First-principles data

| compound | space group | case | functional | remark | mean atomic volume [Å³/atom] | experiment |
|---|---|---|---|---|---|---|
| hexagonal ordered Mg0.5Zn0.5O | P-6m2 | - | PBEsol | - | 11.2 | - |
| ScSbTe3 | R3m | - | PBE+D3(BJ) | - | 29.8 | - |
| orthorhombic ordered NbAs0.5P0.5 | Imm2 | +1% uniaxial strain along [001] | PBE | - | 16.9 | - |
| In4NP2As | Amm2 | at 8 GPa | PBE | - | 22.2 | - |
| monoclinic ordered AlAs0.75Sb0.25 | Cm | - | r²SCAN | - | 24.4 | - |
| FeCoB2 | Pmn21 | +0.75% biaxial strain in the (001) plane | PBE | - | 7.9 | - |
| orthorhombic nickel germanide | - | +0.8% uniaxial strain along [100] | PBE | - | 13.8 | unstrained NiGe (Pnma): volume = 13.40 Å³/atom (diffraction) |
| monoclinic Li2CoGeO4 | P2/m | -1% uniaxial strain along [010] | PBE | - | 9.2 | - |
| orthorhombic GeSi2O6 | C222 | +1.2% biaxial strain in the (100) plane | PET-OMat-S+D3(BJ) (machine-learned potential) | - | 14.9 | - |
| rhombohedral InBN2 | R3m | - | PBE | - | 10.8 | - |
| monoclinic HfTiGe2O8 | Pm | +1.6% uniaxial strain along [010] | MACE-MPA-0 (machine-learned potential) | doubtful | 17.4 | - |
| monoclinic K2SnGeCl6 | Pm | +0.75% biaxial strain in the (100) plane | PBEsol | - | 29.7 | - |
| Ta2W2Mo3 | C2/m | - | PBEsol | - | 16.0 | - |
| rhombohedral Cd2SnGeO6 | R3 | at 8 GPa | LDA | - | 10.6 | - |
| orthorhombic TiVCo2Si2 | Pmn21 | -0.75% biaxial strain in the (001) plane | r²SCAN | - | 12.1 | - |
| rhombohedral AgBiSe2 | R-3m | -2.4% biaxial strain in the (11-20) plane | PBEsol | - | 23.9 | unstrained AgBiSe2 (R-3m): volume = 24.77 Å³/atom (diffraction) |
| cubic WAl12 | Im-3 | - | MACE-MPA-0 (machine-learned potential) | - | 16.5 | - |
| half-Heusler LiInGe | F-43m | - | PET-OMAD-S (machine-learned potential) | - | 20.7 | - |
| rhombohedral GaAlO3 | R3m | -2% biaxial strain in the (0001) plane | PBE+D4 | - | 9.5 | - |
| vanadium dioxide(R) | - | - | PET-OMat-S (machine-learned potential) | doubtful: it relaxed to a cell whose proportions differ from the given one's by over 8% | 10.3 | volume = 9.77 Å³/atom (diffraction) |
| trigonal RbTlSnF6 | P3m1 | - | PBE | - | 18.4 | - |
| monoclinic BaSrTi2O6 (BST50) | Pm | - | PBEsol | - | 12.3 | - |
| hexagonal Pd2RuIrGe2 | P-6m2 | - | SevenNet-l3i5 (machine-learned potential) | - | 14.8 | - |
| trigonal WMoS3Se | P3m1 | -1.5% biaxial strain in the (0001) plane | PBE+D3(BJ) | - | 17.5 | - |
| PtCo3SiGe3 | Pm | - | SevenNet-l3i5 (machine-learned potential) | - | 13.8 | - |
| Zr4Al3C6 | P63/mmc | +2% uniaxial strain along [11-20] | r²SCAN | - | 12.5 | - |
| Cu2InGaSe4 | I-4 | - | PBE | - | 24.1 | - |
| monoclinic MoFeB8 | C2/m | - | PBE | - | 8.0 | - |
| hexagonal WSTe | P-6m2 | +2.4% biaxial strain in the (0001) plane | PBE+D3(BJ) | - | 21.3 | - |
| Sn | Imma | - | LDA | - | 26.4 | Sn (I41/amd): volume = 27.06 Å³/atom (298 K, diffraction) |
| rhombohedral ordered Hg0.5Zn0.5O | R3m | - | PBEsol | - | 14.2 | - |
| monoclinic Cd2CoWO6 | P21/c | - | PBE+U | - | 12.0 | - |